crystal	space group	case	theory	remark	result	lab value
Co	Im-3m, cubic	-	PBE	doubtful: the cell is unstable against strain in DFT	elastic constant C11 180.8 GPa; elastic constant C12 206.8 GPa; elastic constant C44 131.9 GPa	-
H2InFeS4	Pm, monoclinic	-	LDA	-	formation energy -0.44 eV/atom	-
MoSe2	-	two-dimensional crystal	r2SCAN+rVV10	-	ionization potential 5.54 eV	-
Cr3MnGaSn	P4mm, tetragonal	-	PET-OMat-S (machine-learned potential)	-	elastic constant C44 68.14 GPa	-
CeFeCoGe2	I-4m2	+2% biaxial strain in the (001) plane	PBEsol	-	strain normal to the (001) plane -1.715 %	-
Pt3GeSi	Cmcm	-3% biaxial strain in the (001) plane	PBE	doubtful	density of states within about 0.2 eV of the Fermi level 0.322 states/eV per atom; energy relative to the unstrained cell 15.14 meV/atom	-
EuAl4	I4/mmm, tetragonal	-	WC	-	magnetic moment 1.39 μB/atom	saturation moment per atom = 1.36 μB (tetragonal BaAl4-type, single crystal, in a saturating field, 2 K, magnetisation versus field)
ordered GdGe0.5Si0.5	Amm2, orthorhombic	(001) in-plane biaxial strain of -0.8%	PBEsol	-	magnetic moment 3.63 μB/atom	-